With v2-sregTM, we obtain for SrPd$_2$SnAs (No. 129) a density of states within about 0.4 eV of the Fermi level of 0.478 states/eV per atom. Calculations on a neutral Na monovacancy (site 3 of 3) in sodium sulphite (No. 147) (36-atom supercell) with r2SCAN yield a mean outward shift of the defect site's first shell of neighbours of 0.084 Å and a largest shift of a host atom of 0.257 Å. Calculations on the (10$\bar{1}$0) surface of Fe$_2$Mo (No. 194) (4.0 Å thick layer) with PBEsol+SOC yield a calculated band gap of 0.00 eV. With r2SCAN, we obtain for the (010) surface of MoPd$_2$Si$_3$ (No. 26) (18.3 Å thick layer) a work function of 4.12 eV. With r²SCAN+rVV10, we obtain for the (001) surface of KGaSe$_2$ (No. 15) (21.4 Å thick layer) a surface energy of 0.44 J/m2. With PBEsol, we obtain for a thin film exposing the (10$\bar{1}$0) face of BaSr (ca. 11 Å thick) a work function of 2.48 eV. Calculations on a neutral W-on-Mo antisite (site 4 of 4) in W$_2$Mo$_4$C$_5$Si (No. 156) (48-atom supercell, referenced to the pure elements) with HSE06 (remark: doubtful: it includes the strain energy of another functional's geometry) yield a formation energy of -0.07 eV. With HSE06, we obtain for the (110) surface of K2YO6I (Fm-3m) (8.7 Å film) a calculated smallest direct gap of 3.123 eV. Calculations on Rh2O3(II)-type aluminium oxide with DSH yield a calculated widest gap near the Fermi level of 9.273 eV and a calculated gap between filled and empty levels of 9.273 eV. Experiment gives Al2O3 (α, R-3c) a band gap of 8.8 eV (300 K). Calculations on Cu$_2$HfS$_3$ (No. 11) with r2SCAN yield an onset of strong absorption (10 per μm) of 2.106 eV, a reflectance at 589 nm of 33.76 %, a refractive index at 589 nm of 3.712, an extinction coefficient at 589 nm of 0.464, a refractive index at 193 nm of 2.160 and an extinction coefficient at 193 nm of 1.284. With PET-OMat-S (machine-learned potential), we obtain for Ti$_2$NbTaCo$_4$Si$_4$ (No. 25) a volume of 13.4 Å³/atom. With PBEsol+SOC, we obtain for the (10$\bar{1}$0) surface of NpIrSn (No. 189) (6.3 Å thick layer) a surface energy of 1.62 J/m2. With HSE06, we obtain for BZO (No. 140) a calculated widest gap near the Fermi level of 4.710 eV and a calculated gap between filled and empty levels of 4.710 eV. Measurements on BaZrO3 (perovskite, Pm-3m) find a band gap of 5.0 eV (powder, optical spectroscopy). Calculations on TiRuSi (No. 62) with PET-MAD-S 1.6 (machine-learned potential) yield a formation energy of -0.87 eV/atom. Calculations on Fe$_4$Co$_3$NiB$_4$ (No. 38) with r²SCAN+rVV10 yield a density of states within about 0.4 eV of the Fermi level of 0.541 states/eV per atom, a spin polarisation near the Fermi level of -52.57 % and a largest spin moment on one atom of 2.575 μB. With HSE06, we obtain for P at the C position (next to 6 Zr) in HfZr$_3$C$_4$ (No. 166) (on 1 of 16 sublattice sites) a density of states within about 0.4 eV of the Fermi level of 0.117 states/eV per atom.